{"formula": "W3Re (211) surface", "sg": "Fm-3m", "xc": "r2SCAN meta-GGA", "work function [eV]": 4.44}
{"formula": "VP2O7", "sg": "P2_1", "xc": "r2SCAN+U", "volume [Å³/atom]": 12.6, "expt.": "volume = 12.38 Å³/atom (diffraction)"}
{"formula": "TiNiSi-type NbOsSi (101) surface", "xc": "r2SCAN meta-GGA", "work function [eV]": 4.36}
{"formula": "Li3Ba3In", "sg": "Cmcm", "xc": "r2SCAN meta-GGA", "remark": "the magnetic order is undecided", "largest atomic moment [μB]": 0.04, "magnetisation [T]": 0.02, "size of the spin polarisation at Fermi level [%]": 4, "lead of parallel spins over the best other order [meV per magnetic atom]": 4}
{"formula": "BiSbTe3", "sg": "P2/m", "case": "interstitial Cu", "xc": "the study of a defect (r2SCAN+rVV10, against HSE06's band edges)", "defect's formation energy in mid-gap, under the growth that favours it [eV]": 0.58, "interstitial's formation energy in mid-gap, from its element [eV]": 0.58}
{"formula": "Pb2TeO5", "sg": "C2/c", "xc": "HSE06+D3", "magnetic moment [μB/atom]": 0.00}
{"formula": "TiVMo2 (110) surface", "sg": "Fm-3m", "xc": "r2SCAN meta-GGA", "surface energy [J/m2]": 2.48}
{"formula": "Ni3Sn4", "sg": "C2/m", "xc": "r2SCAN meta-GGA", "formation energy [eV/atom]": -0.17, "expt.": "formation enthalpy = -168 kJ/mol (298 K)"}
{"formula": "Sr2PoO", "sg": "P4/nmm", "xc": "G₀W₀@r2SCAN (with r2SCAN's spin-orbit coupling added)", "computed least direct gap by G0W0 with spin-orbit coupling [eV]": 2.78, "computed excess of the least direct gap over the band gap by G0W0 with spin-orbit coupling [eV]": 0.03}
{"formula": "Sr3MgSn3", "sg": "C2/m", "xc": "r2SCAN meta-GGA", "formation energy [eV/atom]": -0.71}
{"formula": "Zr4SiN2", "sg": "Cmcm", "xc": "r2SCAN meta-GGA", "bulk modulus [GPa]": 185}
{"formula": "La8YCu7O24", "sg": "Pm-3m", "xc": "r2SCANh", "density [g/cm³]": 7.17, "energy above competing phases [meV/atom]": 92}
{"formula": "K2AsH", "sg": "Cmcm", "xc": "r2SCAN meta-GGA", "volume [Å³/atom]": 31.4}
{"formula": "LiZr8Nb7C16", "sg": "P-1", "xc": "r2SCAN meta-GGA", "bulk modulus [GPa]": 252}
{"formula": "Na4AgCl5", "sg": "Immm", "case": "interstitial H", "xc": "the study of a defect (r2SCAN+rVV10, against HSE06's band edges)", "defect's formation energy in mid-gap, under the growth that favours it [eV]": 2.57}
{"formula": "Li3Zn(CO3)(PO4)", "sg": "P2_1", "xc": "DD-RSH-CAM with spin-orbit coupling", "computed excess of the least direct gap over the band gap by DD-RSH-CAM [eV]": 0.34}
{"formula": "La2SiO4Se", "sg": "Pbcm", "xc": "an optimally tuned hybrid with spin-orbit coupling", "computed band gap [eV]": 4.54}
{"formula": "Y8InAl7O24", "sg": "P-1", "xc": "r2SCAN0", "computed band gap [eV]": 8.63}
{"formula": "Ti4O", "sg": "Pm-3m", "xc": "r2SCAN meta-GGA", "formation energy [eV/atom]": -1.18}
{"formula": "ScPtCd (021) surface", "sg": "Cmcm", "xc": "r2SCAN meta-GGA", "surface energy [J/m2]": 1.22}
{"formula": "wurtzite-stannite Cu2MgSiSe4", "case": "neutral Se vacancy", "xc": "r2SCAN+rVV10", "change of the net moment by a vacancy [μB]": 0.00}
{"formula": "La2ZnO4", "sg": "Pnma", "case": "interstitial N atom", "xc": "r2SCAN meta-GGA", "change of the cell's net moment with one N atom added [μB]": 1}
{"formula": "Ti2Ga5 (211) surface", "sg": "P4/mbm", "xc": "r2SCAN meta-GGA", "surface energy [J/m2]": 1.48}
{"formula": "ThCo2Ni3 (130) surface", "sg": "Cmmm", "xc": "r2SCAN meta-GGA", "surface energy [J/m2]": 2.10}
{"formula": "TbSeBr", "sg": "Pmmn", "xc": "HSE06 hybrid DFT", "remark": "4f levels left out", "computed least direct gap [eV]": 3.18}
{"formula": "Ca3Pt8Hg", "sg": "R3m", "xc": "r2SCAN+rVV10", "formation energy [eV/atom]": -0.82}
{"formula": "YHgIn (0001) surface", "sg": "P6_3mc", "xc": "r2SCAN meta-GGA", "surface energy [J/m2]": 1.10}
{"formula": "SrZnGe2", "sg": "P2_1/m", "xc": "r2SCAN+rVV10", "mean surface energy of the equilibrium shape [J/m²]": 0.77, "share of the equilibrium shape on its main form of face [%]": 20, "flatness of the equilibrium shape": 1.174, "elongation of the equilibrium shape": 1.04, "sphericity of the equilibrium shape": 0.93, "formation energy of a 5 nm particle [eV per atom]": -0.338}
{"formula": "FeNi4Zn3", "sg": "P4/mmm", "xc": "r2SCAN meta-GGA", "volume [Å³/atom]": 11.5}
{"formula": "InAlBi2", "sg": "I-42d", "xc": "r2SCAN meta-GGA", "bulk modulus [GPa]": 40}
{"formula": "anhydrite (CaSO4)", "sg": "Cmcm", "xc": "HSE06 hybrid DFT", "computed band gap [eV]": 8.09}
{"formula": "Lu3TlC2", "sg": "P6_3/mmc", "xc": "r2SCAN meta-GGA", "shear modulus [GPa]": 36, "Young's modulus [GPa]": 93}